Calculated properties

zinc-blende GaAs (F-43m) | revPBE | shear modulus (Hill average): 36.85 GPa | Young's modulus (Hill average): 89.45 GPa | elastic constant C11: 87.74 GPa | elastic constant C12: 34.28 GPa | elastic constant C44: 45.68 GPa | Poisson's ratio (Hill average): 0.214; vs lab value: shear modulus = 48.7 GPa, Young's modulus = 117 GPa, C11 = 118.8 GPa (zinc blende), C12 = 53.8 GPa (zincblende, 300 K, recommended value), C44 = 59 GPa (cubic, single crystal, 298 K, adiabatic), Poisson's ratio = 0.244 (isotropic average of measured elastic constants)
Hf3TaSe8 (C2/m, No. 12), sheet, 2 monolayers | PBE+D3(BJ) | mean distance to the nearest neighbour: 2.636 Å | height between the outermost atoms: 9.362 Å | mean spacing of the layers: 6.102 Å